| Compound | Symmetry | System | Theory | Remark | Result | expt. |
|---|---|---|---|---|---|---|
| SiO2 | No. 46 | uniaxial strain ∥ [100]: +2% | PET-OMAD-S (machine-learned potential) | - | V/N 18 Å³ per atom | unstrained SiO2 (P3121): volume 12.56 Å³/atom (diffraction) |
| gallium aluminum nitride (Ga2AlN3) | No. 156 | ordered, space group P3m1, 33% unlike pairs | PET-OMat-S (machine-learned potential) | - | V/N 11 Å³ per atom | - |
| ordered NbSe1.5S0.5 | - | two-dimensional structure, +1.5% in-plane biaxial strain | DFT-PBEsol | - | DOS near E_F (about ±0.2 eV) 0.800 states/eV per atom; E(ε) − E(0) 5.385 meV per atom; average in-plane stress (tensile positive) 1.888 N/m | - |
| AlB2-type ScB2 | P6/mmm | -1.5% uniaxial strain along [1-100] | DFT-PBEsol | - | V/N 10 Å³ per atom | unstrained ScB2 (P6/mmm): volume 10.08 Å³/atom (diffraction) |
| HfTi2N2O | I4mm | -4.5% biaxial strain in the (001) plane, other dimensions held | DFT (LDA) | - | DOS near E_F (about ±0.2 eV) 0.371 states/eV per atom; E(ε) − E(0) 111.0 meV per atom; mean biaxial stress (tension positive) -44.05 GPa | - |
| zinc-blende ZnSe | F-43m | - | DFT-r2SCAN | - | effective mass of electrons 0.13 m_e | electron mass 0.17 m_e (cubic) |
| Zr2Ti2Fe5Ni3 intermetallic | No. 194 | - | DFT-PBE | - | maximum spin magnetic moment on a single atom 1.750 μ_B | - |
| indium gallium tungsten oxide (In3Ga3WO12) | No. 146 | - | HSE06@PBE | - | theoretical band gap E_g 3.7 eV | - |
| ruthenium vanadium tungsten oxide (RuV2WO10) | No. 31 | - | DFT-r2SCAN | - | DOS near E_F (about ±0.4 eV) 0.224 states/eV per atom | - |
| ordered Hf0.5Ti0.5Sn0.5Si0.5O4 | No. 119 | P = 8 GPa | SevenNet-0 (machine-learned potential) | - | V/N 11 Å³ per atom | - |
| Pb2SSe | R-3m | - | DFT-PBE | - | wavenumber of the lowest-lying optical phonon at the Brillouin zone centre (negative if imaginary) 54.87 1/cm | - |
| h-BN | - | initial space group P63/mmc | rev-vdW-DF2 | - | V/N 9 Å³ per atom | volume 9.04 Å³/atom (diffraction) |
| niobium oxide (NbO2) | No. 141 | (001) in-plane biaxial strain of -1% | DFT-PBE | - | DOS near E_F (about ±0.2 eV) 0.245 states/eV per atom; E(ε) − E(0) 5.380 meV per atom; mean biaxial stress (tension positive) -7.140 GPa | - |
| tantalum tungsten nitride (TaW2N3) | No. 164 | - | SevenNet-l3i5 (machine-learned potential) | - | V/N 10 Å³ per atom | - |
| ordered Sn0.75Si0.25O2 | No. 148 | - | DFT-PBE | - | effective mass of electrons 0.18 m_e | - |
| ZrSiC2 | No. 186 | (0001) in-plane biaxial strain of -3% | DFT-PBEsol | - | effective mass of electrons 0.42 m_e | - |
| CoAgSn2 intermetallic | No. 31 | - | MACE-MPA-0 (machine-learned potential) | - | V/N 20 Å³ per atom | - |
| ordered Ge0.5Si0.5O2 | No. 4 | (001) in-plane biaxial strain of -0.5% | rVV10 | doubtful: it includes the strain energy of another functional's geometry | E(ε) − E(0) -0.680 meV per atom | - |
| Ba3Cd2Sb4 | C2/m | +2% uniaxial strain along [010] | DFT-PBE | - | E(ε) − E(0) 1.565 meV per atom; uniaxial tensile stress (negative in compression) 0.730 GPa | - |
| AsAlNSb | No. 156 | at the lattice parameters of InAlNSb | DFT-r2SCAN | - | DOS near E_F (about ±0.2 eV) 0.305 states/eV per atom | - |
| NiZnInBi intermetallic | No. 156 | (0001) in-plane biaxial strain of +0.5% | DFT-PBEsol | - | a 4.298 Å; lattice parameter c 4.997 Å; density ρ 9.304 g/cm^3; average nearest-neighbour interatomic distance 2.563 Å; min. Bi–1NN distance 2.705 Å; longest Bi bond length in the first coordination shell 3.257 Å | - |
| ZrSSe | - | sheet | GFN1-xTB (tight binding) | - | theoretical band gap E_g 0.8 eV | - |
| hafnium oxide (HfO2) | No. 29 | - | DFT (LDA) | - | a 5.166 Å; unit cell dimension b 4.965 Å; lattice parameter c 4.983 Å; density ρ 10.94 g/cm^3; average nearest-neighbour interatomic distance 2.042 Å | HfO2 (tetragonal, P42/nmc): density 10.01 g/cm³ (theoretical density) |
| AlNbO4 | P-4m2 | - | MACE-MPA-0 (machine-learned potential) | doubtful: the cell is unstable against strain in DFT | second-order elastic constant C11 332.0 GPa; second-order elastic constant C12 256.9 GPa; second-order elastic constant C13 78.18 GPa; second-order elastic constant C33 265.1 GPa; second-order elastic constant C44 -423.8 GPa | - |